First-principles data

With DFT (r2SCAN), we obtain for InO [I4/mmm] a hydrogenic acceptor binding energy of 164.7 meV, an acceptor Bohr radius of 3.7 Å, a hydrogenic donor binding energy of 25.2 meV, a donor Bohr radius of 27.8 Å and a static relative permittivity ε$_{r}$ screening a point charge of 10.1.

Calculations on Tl2CN2 [P-1] with hybrid DFT (HSE06) yield a calculated direct band gap of 2.47 eV.

Calculations on CrVO4-type indium phosphate with the study of doping limits (r²SCAN+rVV10, against HSE06's band edges) yield an E$_{C}$ − E$_{F}$ at the n-type doping limit of -0.56 eV and an E$_{pin}$(p-type) − E$_{VBM}$ of 0.66 eV.

With r²SCAN+rVV10, we obtain for Rb3K3Se2S4 [P-62m] a volume of 33.2 Å3/atom.

With hybrid DFT (HSE06), we obtain for alpha-barium pentafluoroaluminate a calculated direct band gap of 10.01 eV.

With r²SCAN+rVV10, we obtain for Bi$_{3}$SnS$_{6}$ (bismuth tin sulfide) [Cmc2$_{1}$] a volume of 25.2 Å3/atom.

With DFT (r2SCAN), we obtain for Na2Y2(PO4)2(SO4) [Cc] a total magnetic moment per atom of 0.00 μB per atom.

With DFT (r2SCAN), we obtain for TlFeSe$_{2}$ (thallium iron selenide) [C2/m] a calculated direct band gap of 1.20 eV.

Calculations on the (101) surface plane of MgSi (magnesium silicide) [P2$_{1}$/m] with DFT (r2SCAN) yield an electron work function of 3.16 eV.

With DFT (r2SCAN), we obtain for barium metasilicate [C2/c] a calculated bandgap energy of 5.20 eV.

Calculations on nickel tungstate [P2/c] with r²SCAN+U yield a volume of 10.7 Å3/atom. Experiment gives NiWO4 (P2/c) a volume of 10.65 Å³/atom (diffraction).

Calculations on the (103) surface plane of Tm-Ir-Cu compound Tm$_{2}$Ir$_{2}$Cu [Immm] with DFT (r2SCAN) yield an electron work function of 3.65 eV.

Calculations on a neutral Cu vacancy in Cu2SnTe3 [Imm2] with r²SCAN+rVV10 yield a vacancy-induced change in total magnetic moment of 0.00 Bohr magnetons.

With r²SCAN+rVV10, we obtain for Mg3MoO6 [R-3] a modulus of elasticity in shear of 73 GPa and a Young's modulus of 188 GPa.

Calculations on Zr$_{2}$ZnN (zirconium zinc nitride) [Cmcm] with DFT (r2SCAN) yield a total magnetic moment per atom of 0.00 μB per atom.

With hybrid DFT (HSE06), we obtain for bismuth germanate [I-43d] a volume of 15.7 Å3/atom. Experimentally, Bi4Ge3O12 (I-43d) has a volume of 15.34 Å³/atom (diffraction).

With r²SCAN+rVV10, we obtain for RbLiPbF$_{6}$ (rubidium lithium lead fluoride) [P-31c] a formation enthalpy of -2.63 eV/atom.

With r²SCAN+rVV10, we obtain for Al$_{4}$CdP$_{4}$Se [R3m] a modulus of elasticity in shear of 41 GPa and a Young's modulus of 105 GPa.

With r²SCAN for the defects, against the other code's G0W0 band edges, we obtain for pyrochlore yttrium dititanate [Fd-3m] a p-type Fermi-level pinning energy relative to the G₀W₀ valence band maximum of 1.75 eV and an n-type pinning energy below the G0W0 conduction band minimum of 0.55 eV.

With DFT (r2SCAN), we obtain for CsCuMnF$_{6}$ (cesium copper manganese fluoride) [C2/c] a formation enthalpy of -2.62 eV/atom.

With DFT (r2SCAN), we obtain for CaZrP$_{2}$ (calcium zirconium phosphide) [R-3m] a D$_{calc}$ of 3.77 g/cc, an energy relative to the most stable decomposition products of -62 meV atom⁻¹, an atomization energy per atom of 5.12 eV/atom and a density of states at the Fermi level of 0.11 per eV per atom.

Calculations on Lu$_{2}$SSe$_{2}$ [Immm] with rev-vdW-DF2 yield a formation enthalpy of -1.89 eV/atom.

With DFT (r2SCAN), we obtain for the (01-1) surface plane of Mn-Ga compound Mn$_{6}$Ga$_{29}$ [P-1] (remark: on the first side of (01−1), next to Mn) a r²SCAN barrier height E$_{b}$ for dissociative chemisorption of gaseous CH$_{4}$ of 0.877 eV and a r2SCAN transition-state energy for CH$_{4}$ dissociation of 0.88 eV.

Calculations on the (0001) surface of GaSiTe [R-3m] with DFT (r2SCAN) yield an E$_{vac}$ − E$_{VBM}$ of 5.27 eV.

Calculations on Hg$_{4}$SSe$_{3}$ [P-4m2] with DFT (r2SCAN) yield a total magnetic moment per atom of 0.00 μB per atom.

Calculations on the (021) surface of brookite TiO2 [Pbca] with DFT (r2SCAN) yield an E$_{vac}$ − E$_{VBM}$ of 7.65 eV. As measured, TiO2 (anatase, I41/amd) has an ionisation energy of 7.3 eV (valence band maximum relative to vacuum).

With DFT (PBEsol), we obtain for the (21-1) surface plane of Zr$_{5}$N$_{2}$ (zirconium nitride) [C2/c] a specific surface energy of 2.13 J m⁻².

Calculations on the (11-21) surface plane of Zr-Co-Ga compound ZrCoGa [P-62m] with DFT (r2SCAN) (remark: on the ZrCo side of (11−21), with the saddle 0.56 eV below the gas) yield a r²SCAN barrier height E$_{b}$ for dissociative chemisorption of gaseous NH$_{3}$ of 0.00 eV.

Calculations on CdMgSSe [Pca2$_{1}$] with hybrid DFT (HSE06) yield a calculated direct band gap of 2.78 eV, a D$_{calc}$ of 4.01 g/cc and an energy relative to the most stable decomposition products of 33 meV atom⁻¹.

Calculations on the CNb$_{2}$S MAX phase (0001) surface with DFT (r2SCAN) yield an electron work function of 5.18 eV.

Calculations on the (010) surface plane of LiCu$_{3}$Ru$_{2}$O$_{6}$ (lithium copper ruthenium oxide) [C2/m] with DFT (r2SCAN) yield a specific surface energy of 1.02 J m⁻².

Calculations on Ca$_{3}$Cu$_{12}$O$_{48}$Sn$_{16}$V [Fmm2] with hybrid DFT (HSE06) yield a formation enthalpy of -1.49 eV/atom.